Mn-Fe-Ni compound MnFeNi in Fmm2 | DFT-PBE | lattice constant a 3.497 Å | lattice constant b 3.575 Å | lattice constant c 10.61 Å | density 8.483 g/cm³ | mean distance to the nearest neighbour 2.470 Å
Li2CdSiO4 in C2/m, ε_biax = +1.2% in the (001) plane | DFT-PBEsol | lattice constant a 9.789 Å | lattice constant b 2.861 Å | lattice constant c 5.646 Å | density 4.610 g/cm³ | mean distance to the nearest neighbour 1.908 Å | shortest distance from Si to its first shell of neighbours 1.760 Å
TlGaSe2 (thallium gallium selenide) in I222 | DFT-PBE | lattice constant a 6.800 Å | lattice constant b 7.914 Å | lattice constant c 8.197 Å | density 6.505 g/cm³ | mean distance to the nearest neighbour 2.716 Å [expt.: TlGaSe2 (C2/c): density 6.4 g/cm³]
Ni-Ag-Al compound NiAg2Al5 in Pmm2 | DFT-PBEsol | lattice constant a 2.989 Å | lattice constant b 3.789 Å | lattice constant c 10.75 Å | density 5.583 g/cm³ | mean distance to the nearest neighbour 2.582 Å
As2V2O7 in P21/c | PBE+U | lattice constant a 4.901 Å | lattice constant b 10.64 Å | lattice constant c 5.494 Å | β of the conventional cell 95.90 °
ZrGeSi2O8 in C2/m | DFT-r2SCAN | lattice constant a 8.771 Å | lattice constant b 5.807 Å | lattice constant c 4.425 Å | density 5.130 g/cm³ | mean distance to the nearest neighbour 1.824 Å | β of the conventional cell 91.80 °
Cr3Al2B in P4132 | DFT-PBE | lattice constant a 6.544 Å
PbSi3C in C2/m, at 8 GPa | rev-vdW-DF2 | lattice constant a 10.99 Å | lattice constant b 3.022 Å | lattice constant c 11.30 Å | density 6.067 g/cm³ | mean distance to the nearest neighbour 2.073 Å | shortest distance from C to its first shell of neighbours 1.542 Å
2H delafossite CuInO2, ε_biax = -0.8% in the (11-20) plane | DFT-PBEsol | lattice constant a 3.298 Å | lattice constant c 11.45 Å | density 6.429 g/cm³ | mean distance to the nearest neighbour 1.904 Å | shortest distance from In to its first shell of neighbours 2.171 Å | longest distance from In to its first shell of neighbours 2.184 Å
La2Mn3FeSi4 (lanthanum manganese iron silicide) in P-4m2 | DFT-PBE | lattice constant a 4.006 Å | lattice constant c 10.55 Å
cubic CaTiO3 in Pm-3m | DFT-PBE | lattice constant a 3.880 Å | density 3.865 g/cm³ | mean distance to the nearest neighbour 2.101 Å [expt.: a = 3.897 Å (cubic perovskite, high-temperature phase, above about 1400 C); CaTiO3 (perovskite, Pnma): density 4 g/cm³ (specific gravity)]
alpha-LiFeO2-type LiInO2 | DFT-PBEsol | lattice constant a 4.339 Å | lattice constant c 9.269 Å | density 5.852 g/cm³ | mean distance to the nearest neighbour 2.174 Å | shortest distance from O to its first shell of neighbours 2.174 Å | longest distance from O to its first shell of neighbours 2.456 Å [expt.: a = 4.3, c = 9.32 Å (tetragonal α-LiFeO2 structure)]
AuCu5I6 (gold copper iodide) in P3m1 | DFT-PBEsol | lattice constant a 4.246 Å | lattice constant c 21.21 Å | density 6.397 g/cm³ | mean distance to the nearest neighbour 2.594 Å
Sn4SSeTe2 in P2/m | DFT-PBE | lattice constant a 7.525 Å | lattice constant b 4.364 Å | lattice constant c 7.557 Å | density 5.972 g/cm³ | mean distance to the nearest neighbour 3.026 Å | β of the conventional cell 109.5 °
NiAs-type CrSb in P63/mmc | DFT-PBEsol | lattice constant a 3.946 Å | lattice constant c 5.729 Å | density 7.469 g/cm³ | mean distance to the nearest neighbour 2.691 Å | shortest distance from Cr to its first shell of neighbours 2.691 Å | longest distance from Cr to its first shell of neighbours 2.865 Å [expt.: a = 4.115, c = 5.493 Å (NiAs type, 298 K), density 7.11 g/cm³]
ordered CdS0.5Te0.5 in P-4m2 | DFT-PBE | lattice constant a 4.431 Å | lattice constant c 6.235 Å | density 5.216 g/cm³ | mean distance to the nearest neighbour 2.661 Å
Cs4CuCrF8 in I4/mcm | PBE+U | lattice constant a 6.298 Å | lattice constant c 29.02 Å
In2GaAlO6 (indium gallium aluminum oxide) in Cm, +1.5% axial strain in the [010] direction | DFT (LDA) | lattice constant a 11.83 Å | lattice constant b 3.180 Å | lattice constant c 5.930 Å | density 6.330 g/cm³ | mean distance to the nearest neighbour 1.911 Å | shortest distance from O to its first shell of neighbours 1.812 Å
ordered WSe0.25S1.75 in Cm, ε_biax = -2% in the (100) plane | r2SCAN+D3(BJ) | lattice constant a 25.77 Å | lattice constant b 3.120 Å | lattice constant c 5.401 Å | density 8.122 g/cm³ | mean distance to the nearest neighbour 2.401 Å | shortest distance from Se to its first shell of neighbours 2.511 Å
Mn2PdCu3O6 in C2 | PBE+U | lattice constant a 5.157 Å | lattice constant b 9.353 Å | lattice constant c 6.176 Å | β of the conventional cell 108.4 °
HfZr2Ti2N5 (hafnium zirconium titanium nitride) in R-3m, +1% axial strain in the [0001] direction | DFT-PBEsol | lattice constant a 3.110 Å | lattice constant c 38.58 Å | density 8.120 g/cm³ | mean distance to the nearest neighbour 2.187 Å | shortest distance from N to its first shell of neighbours 2.141 Å | longest distance from N to its first shell of neighbours 2.283 Å
ordered Ba0.5Ca0.5Si2 in C2221 | DFT-PBEsol | lattice constant a 9.104 Å | lattice constant b 9.298 Å | lattice constant c 6.523 Å | density 3.486 g/cm³ | mean distance to the nearest neighbour 2.641 Å | shortest distance from Ba to its first shell of neighbours 3.241 Å
TiWC in P3m1 | DFT-PBE | lattice constant a 3.008 Å | lattice constant c 4.833 Å | density 10.68 g/cm³ | mean distance to the nearest neighbour 2.122 Å
CO2 in P6222, at 9 GPa | DFT-r2SCAN | lattice constant a 4.192 Å | lattice constant c 4.594 Å | density 3.136 g/cm³ | mean distance to the nearest neighbour 1.372 Å | shortest distance from C to another atom 1.372 Å [expt.: CO2 (solid, Pa-3) at ambient pressure: density 1.53 g/cm³]
LaYCr2O6 in R3, +2% uniaxial strain along [0001] | DFT-PBE | lattice constant a 5.493 Å | lattice constant c 13.37 Å | density 6.100 g/cm³ | mean distance to the nearest neighbour 2.049 Å | shortest distance from Cr to its first shell of neighbours 1.977 Å | longest distance from Cr to its first shell of neighbours 2.005 Å
KLaMn2O6 in P4/mmm, no spin | DFT-PBEsol | lattice constant a 3.779 Å | lattice constant c 7.396 Å | density 6.035 g/cm³ | mean distance to the nearest neighbour 2.001 Å
GaIn2As3 in Cmcm, at 2 GPa | DFT-PBEsol | lattice constant a 4.253 Å | lattice constant b 24.65 Å | lattice constant c 5.606 Å | density 5.923 g/cm³ | mean distance to the nearest neighbour 2.558 Å | shortest distance from In to its first shell of neighbours 2.654 Å
ordered MoS1.5Se0.5 in P3m1, -1.5% axial strain in the [1-100] direction | PBE+D3(BJ) | lattice constant a 3.147 Å | lattice constant c 12.27 Å | density 5.738 g/cm³ | mean distance to the nearest neighbour 2.410 Å | shortest distance from S to its first shell of neighbours 2.386 Å | longest distance from S to its first shell of neighbours 2.407 Å
ZrPtSi2 in Pmc21, +1% uniaxial strain along [010] | DFT-PBEsol | lattice constant a 3.034 Å | lattice constant b 6.989 Å | lattice constant c 6.117 Å | density 8.769 g/cm³ | mean distance to the nearest neighbour 2.550 Å | shortest distance from Si to its first shell of neighbours 2.453 Å
Cr3B4 (chromium boride) in Immm, ε_biax = +3% in the (100) plane | DFT-PBEsol | lattice constant a 2.832 Å | lattice constant b 3.011 Å | lattice constant c 13.33 Å | density 5.822 g/cm³ | mean distance to the nearest neighbour 1.949 Å | shortest distance from B to its first shell of neighbours 1.767 Å [expt.: Cr3B4 (Immm): a = 2.949, b = 2.992 Å (powder, X-ray diffraction, on the paper's own axes); unstrained Cr3B4 (Immm): density 5.763 g/cm³ (X-ray density)]
SiSn in F-43m, +1% uniaxial strain along [111] | DFT-PBE | lattice constant a 6.082 Å | density 4.335 g/cm³ | mean distance to the nearest neighbour 2.630 Å | shortest distance from Si to its first shell of neighbours 2.630 Å | longest distance from Si to its first shell of neighbours 2.643 Å | mean transverse strain -0.170 %
Co4AgCu3 in I4/mmm, +0.8% uniaxial strain along [001] | DFT-PBE | lattice constant a 3.542 Å | lattice constant c 15.60 Å | density 9.065 g/cm³ | mean distance to the nearest neighbour 2.505 Å | shortest distance from Cu to its first shell of neighbours 2.505 Å | longest distance from Cu to its first shell of neighbours 2.701 Å